crystal, space group, case, method, calculated band gap [eV], experiment
monoclinic ReZrSe4, #12, "free-standing 2D crystal, number of layers: 1", MS-PBEl, 0.0, -
Ni2InGa2, P-3m1, "(10-10) surface, 11.0 Å film", hybrid DFT (HSE06), 0.0, -
Ru5TaSi4, -, "slab cut parallel to the (101) plane, ca. 9 Å thick, in the ordered crystal's own setting, outermost Ru sites occupied by Ir", hybrid DFT (HSE06), 0.0, -
(110)-oriented tetragonal Mn2NbZr surface, #123, 6.5 Å thick, DFT (r2SCAN), 0.0, -
(110)-oriented cubic ZnRuMnV surface, #216, 4.2 Å thick, PBEsol+DMFT, 0.0, -
orthorhombic AlNi5, #59, -, DFT (r2SCAN), 0.0, -
(001)-oriented orthorhombic NiMnGe surface, #62, 3.5 Å thick, hybrid DFT (HSE06), 0.0, -
VCuAl, -, "(001) film, about 8 Å thick, with Au for the outermost Cu", hybrid DFT (HSE06), 0.0, -
K3BiO4, P-1, "(010) surface, 12.3 Å film", hybrid DFT (HSE06), 2.9, -
rhombohedral NiBi2Ba2Te2O12, #148, -, hybrid DFT (HSE06), 4.4, -
monoclinic Ni2Y2Si, #12, -, HSE03, 0.0, -
CsAcS2, R-3m, "(11-20) surface, 8.9 Å film", hybrid DFT (HSE06), 3.2, -
monoclinic Mn2LiNa3Br4Cl4, #6, -, r²SCANh, 4.5, -
MnSnAgTe3, -, "slab cut parallel to the (001) plane, ca. 9 Å thick, in the ordered crystal's own setting, outermost Te sites occupied by Se", WC, 0.0, -
tetragonal Al8IrTi2, #123, -, PBEsol+D3(BJ)-ATM, 0.0, -
KGdPdO3, C2/m, "(100) surface, 18.8 Å film", hybrid DFT (HSE06), 2.4, -
Y2Sc2AlN5, C2/m, "(100) surface, 18.8 Å film", hybrid DFT (HSE06), 0.4, -
(001)-oriented orthorhombic In4IrCa surface, #51, 14.9 Å thick, HSEsol, 0.0, -
(11-20)-oriented trigonal HfZnN2 surface, #156, 9.7 Å thick, vdW-DF2, 2.3, -
monoclinic Zn3Hg3Se2S2Te2, #8, -, MGGAC, 1.1, -
VW2Si6, Immm, "(010) surface, 7.8 Å film", r²SCAN+rVV10, 0.0, -
(010)-oriented orthorhombic NaO surface, #71, 9.7 Å thick, hybrid DFT (HSE06), 3.0, -
rhombohedral ZrSe2, #166, -, v2-sregTM, 0.4, ZrSe2 (P-3m1): band gap = 1.18 eV
(11-20)-oriented trigonal MoTi2CrN4 surface, #156, 7.0 Å thick, hybrid DFT (HSE06), 0.0, -